Within PET-OMAD-S (machine-learned potential), zinc-blende mercuric sulfide (remark: doubtful: it includes the strain energy of another functional's geometry) is found to have a heat of formation of -0.19 eV/atom. Measurements on it find a formation enthalpy of -53.6 kJ/mol (metacinnabar, 298 K). Within GGA-PBEsol, SrMg2Au2Sn2 (R-3m, rhombohedral) is found to have a heat of formation of -0.55 eV/atom. Pd8In2SnPbSb4 (Cmmm, orthorhombic) was studied in SevenNet-l3i5 (machine-learned potential), where its heat of formation equals -0.30 eV/atom. Within GGA-PBEsol, CsCl-type RhGa is found to have a heat of formation of -0.71 eV/atom. Experimentally, it has a formation enthalpy of -146.4 kJ/mol (powder, high-temperature direct synthesis calorimetry).